Computed values

* tetragonal AlNb₂Mo (P4/mmm): r2SCAN meta-GGA bulk elastic modulus 182 GPa
* tetragonal YbPd₂Pt (P4/mmm), -1.6% isotropic strain within the (001) plane: SCAN+rVV10 cell volume per atom 15.6 Å^3/atom
* LiBiO2 (P21/m): r2SCAN+D3(BJ) enthalpy of formation -1.65 eV atom⁻¹
* Hf2TiSiO8 (P2/m), at 9 GPa: r2SCAN meta-GGA lattice parameter along the a axis 4.541 Å, cell parameter along the b axis 3.008 Å, lattice parameter c 9.136 Å, crystal density 7.465 g/cm^3, mean NN distance 1.890 Å, minimum first-shell coordination distance d_min of Hf 2.007 Å
* orthorhombic MgCd₂SnSe₄ (Imm2): r2SCAN+rVV10 enthalpy of formation -0.45 eV atom⁻¹
* rhombohedral GeBi₂Se₄ (R3̄m), +1.6% isotropic strain within the (0001) plane: PET-OMat-S (machine-learned potential) E_strained − E_unstrained 2.328 meV per atom, average of the two in-plane principal stresses (tension taken as positive) 0.837 GPa
* CdZn5 (P-62m): BEEF-vdW DOS within ~0.2 eV of EF 0.363 states/eV per atom
* orthorhombic C₈H₄Cr₂S₈P₂ (Cmce): rVV10 (remark: without LO-TO splitting) highest Γ-point phonon frequency 2355 1/cm
* Mn₂AlB₂ MAB phase, +1% axial strain in the [001] direction: GGA-PBEsol calculated electronic band gap 0.00 eV; vs experiment: unstrained Mn2AlB2 (Cmmm): band gap = 0 eV (metallic, no gap)
* monoclinic Ga₃BN₂P₂ (Pm): GGA-PBEsol average P-site bond length (first coordination sphere) 2.726 Å
* monoclinic MgCd₂Te₃ (Cc), +0.5% axial strain in the [010] direction: DFT-LDA hole conductivity effective mass (directional harmonic mean) 0.234 m0
* orthorhombic Cu₂CdSiTe₄ (Fmm2): r2SCAN meta-GGA cell volume per atom 28.0 Å^3/atom
* tetragonal ZrHg₂Sb (I4̄m2): GGA-PBEsol crystal density 11.74 g/cm^3, mean NN distance 3.015 Å, lattice parameter along the a axis 4.263 Å, lattice parameter c 9.556 Å, avg. NN distance at the Hg site (12 neighbors) 3.139 Å
* Ta8Si (I4/mmm): r2SCAN+SOC enthalpy of formation -0.10 eV atom⁻¹
* monoclinic Ni₃AgIn₂Bi (Cm): GGA-PBEsol DOS within ~0.2 eV of EF 0.591 states/eV per atom
* tetragonal FePt₆Ni (P4/mmm): PBEsol+DMFT maximum PM-phase persistent d-shell moment 2.635 Bohr magnetons, instantaneous d-shell moment (maximum over sites) 2.823 Bohr magnetons